Calculated properties

EuIn2 in No. 187 | PBE | density: 7.41 g/cm3 | decomposition energy (negative if stable): 30 meV per atom | cohesion energy: 2.66 eV per atom | total DOS at the Fermi energy: 0.63 per eV per atom
Th2ScH6 in P-3m1 | r2SCAN+rVV10 | density: 7.82 g/cm3 | decomposition energy (negative if stable): 46 meV per atom | cohesion energy: 4.05 eV per atom | total DOS at the Fermi energy: 0.22 per eV per atom
KCuNiF6 in P42/mmc, double counting: following, kelvin: 600 | PBEsol+DMFT at 600 K, paramagnetic | DMFT bandgap E_g in the PM phase: 5.3 eV | max. long-lived local moment m_z (DMFT, PM phase): 1.9 μB | largest instantaneous local magnetic moment along one axis from DMFT: 1.92 μB
Cs2ZrO3 in No. 63 | r2SCAN | formation enthalpy: -2.67 eV per atom
La2CuCoO6 in R-3 | r2SCAN | largest site-resolved magnetic moment: 0.82 μB | J_s: 0.20 T | energy change from FM to the most stable non-FM ordering: 44 meV per magnetic atom
Tl2Mg3(CN2)4 in No. 12 | HSE06 | theoretical band gap: 2.18 eV
Cs2SrGe4 in R3 | HSE06 | theoretical band gap: 1.93 eV
HfSe2 in No. 58 | PBE | theoretical band gap: 0.07 eV; vs measured: HfSe2 (P-3m1): band gap 1.1 eV
Re4Os5Pd in Cm, no spin | r2SCAN | theoretical band gap: 0.00 eV
TeF4 in No. 19 | r2SCAN+rVV10 | density: 4.78 g/cm3 | decomposition energy (negative if stable): -196 meV per atom | cohesion energy: 3.48 eV per atom; vs measured: density 4.21 g/cm³
alpha-PbO2-type MnF2 | r2SCAN+U | density: 3.98 g/cm3; vs measured: density 3.99 g/cm³ (orthorhombic high-pressure phase (II), X-ray density, X-ray diffraction)
TiTcO4 in No. 14 | r2SCAN+U | magnetic moment: 0.00 μ_B/atom
vacancy-ordered double perovskite Cs2TeI6 | HSE06, on r2SCAN+rVV10's cells | dE_g/dP (HSE06): -192.4 meV per GPa | volume deformation potential a_V of the HSE06 bandgap: 2.69 eV
Gd3GaS6 in No. 14 | PBE | magnetic moment: 0.70 μ_B/atom
Y5Ni2Bi in No. 140 | r2SCAN | volume per atom: 25.0 Å^3/atom
GdAg4In in No. 186 | r2SCAN | volume per atom: 20.2 Å^3/atom
PbMn2O4 in No. 2 | r2SCAN+U+rVV10 | largest site-resolved magnetic moment: 3.30 μB | J_s: 0.00 T | energy change from FM to the most stable non-FM ordering: -82 meV per magnetic atom
LaMn6SiO12 in No. 148 | r2SCAN | density: 5.63 g/cm3 | decomposition energy (negative if stable): 62 meV per atom | cohesion energy: 5.51 eV per atom | total DOS at the Fermi energy: 0.03 per eV per atom
Be4In3Al5S16 in No. 166 | DD-RSH-CAM with spin-orbit coupling | theoretical band gap: 2.76 eV
UNb2O8 in No. 35 | r2SCAN | volume per atom: 15.5 Å^3/atom
Ca3La3Mg2As6 in No. 146 | r2SCAN | density: 4.58 g/cm3 | decomposition energy (negative if stable): 128 meV per atom | cohesion energy: 4.10 eV per atom | total DOS at the Fermi energy: 0.37 per eV per atom
ordered AuBr0.2Cl0.8 in No. 12 | r2SCAN+D4 | volume per atom: 25.8 Å^3/atom
SrZnB2O5 in C2 | r2SCAN | formation enthalpy: -2.61 eV per atom
LiMgNi3Ga in No. 186, nonmagnetic calculation | r2SCAN+rVV10 | density: 5.93 g/cm3 | cohesion energy: 3.76 eV per atom | total DOS at the Fermi energy: 0.585 per eV per atom